Computed values

Sr(ClO4)2 (C2/c); r2SCAN+rVV10; computed smallest direct band-gap energy E_g,dir 6.59 eV
ThI3F (C2/m); r2SCAN+rVV10; computed smallest direct band-gap energy E_g,dir 2.38 eV
t-barium tin tetrafluoride; HSE06+D3; computed smallest direct band-gap energy E_g,dir 4.50 eV; ρ 5.46 g cm⁻³; formation energy with respect to competing phases -20 meV per atom [experiment: density 5.15 g/cm³ (tetragonal, X-ray density)]
Tl₂ZnSiTe₄ (I4̄2m, no. 121); hybrid DFT (HSE06); computed smallest direct band-gap energy E_g,dir 1.00 eV
high-temperature Ru₂Ge₃; hybrid DFT (HSE06); computed smallest direct band-gap energy E_g,dir 0.78 eV [experiment: band gap 0.34 eV (tetragonal (high-temperature), high-temperature phase, from resistivity, resistivity vs temperature)]
β-plumbous oxide (Pbcm, no. 57); hybrid DFT (HSE06); computed smallest direct band-gap energy E_g,dir 3.26 eV [experiment: PbO (P4/nmm): smallest direct gap 2.84 eV (300 K, optical absorption)]
olivine MnFeSiO₄; r2SCAN+U; computed smallest direct band-gap energy E_g,dir 2.54 eV
Ba₃In₂W₂O₁₂ (P4̄m2, no. 115); hybrid DFT (HSE06); computed smallest direct band-gap energy E_g,dir 4.51 eV
NaAgS (F4̄3m, no. 216); r2SCAN+rVV10; computed smallest direct band-gap energy E_g,dir 0.71 eV
NaMgN (P4/nmm, no. 129); r2SCANh; computed smallest direct band-gap energy E_g,dir 2.08 eV; ρ 2.53 g cm⁻³; formation energy with respect to competing phases 91 meV per atom
sodium tetrahydroaluminate (P4̄3m, no. 215); DFT-PBE; computed smallest direct band-gap energy E_g,dir 5.21 eV
K₂AuMoF₆ (P3̄m1, no. 164); r2SCAN+U; computed smallest direct band-gap energy E_g,dir 1.52 eV
chalcopyrite AISe; hybrid DFT (HSE06); computed smallest direct band-gap energy E_g,dir 0.96 eV; ρ 5.59 g cm⁻³; formation energy with respect to competing phases -53 meV per atom [experiment: band gap 1.24 eV (chalcopyrite, direct), density 5.82 g/cm³ (chalcopyrite, 298 K)]
cadmium silicon diarsenide (C222, no. 21); hybrid DFT (HSE06); computed smallest direct band-gap energy E_g,dir 1.15 eV [experiment: CdSiAs2 (chalcopyrite, I-42d): band gap 1.55 eV (at Γ)]
double perovskite caesium silver indium bromide (Fm3̄m, no. 225); hybrid DFT (HSE06); computed smallest direct band-gap energy E_g,dir 1.34 eV [experiment: optical gap 2.36 eV (powder, diffuse reflectance)]
IrSi3P3 (R3m); hybrid DFT (HSE06); computed smallest direct band-gap energy E_g,dir 1.97 eV [experiment: IrSi3P3 (Cm): smallest direct gap 1.8 eV (powder, diffuse reflectance)]